With r2SCAN+D3(BJ), we obtain for an isolated sheet of AsP [No. 166] (2-layer stack) a valence band maximum below the vacuum level of 5.89 eV.
Calculations on dibarium trisilicate(100) surface [No. 14] (12.4 Å thick film) with PBEsol+D3(BJ) yield a valence band maximum below the vacuum level of 5.41 eV.
With HSE06 hybrid DFT, we obtain for an isolated sheet of α-tin monoselenide [No. 62] (2-layer stack) a valence band maximum below the vacuum level of 4.73 eV. Experimentally, SnSe (orthorhombic (GeS-type, Pnma)) has an ionisation energy of 4.92 eV ((100) face, XPS secondary cut-off).
With r2SCAN meta-GGA, we obtain for BaIrGeO6(11-20) surface [No. 149] (7.7 Å thick film) (remark: not the ground state) a valence band maximum below the vacuum level of 6.26 eV.
With r2SCAN+rVV10, we obtain for an isolated sheet of CaGe2As2 [No. 166] (3-layer stack) a valence band maximum below the vacuum level of 3.86 eV.
Calculations on Ag2Cu2TeO6(010) surface [No. 12] (13.2 Å thick film) with HSE06 hybrid DFT (remark: not the ground state) yield a valence band maximum below the vacuum level of 5.74 eV.
Calculations on Rb2VSe5(001) surface [No. 5] (4.9 Å thick film) with DFT (PBEsol) (remark: not the ground state) yield a valence band maximum below the vacuum level of 3.56 eV.
Calculations on a sheet of Pt4S5Te3 [Pm] (1 layer) with r2SCAN+D3(BJ)-ATM+SOC (remark: doubtful) yield a valence band maximum below the vacuum level of 5.05 eV.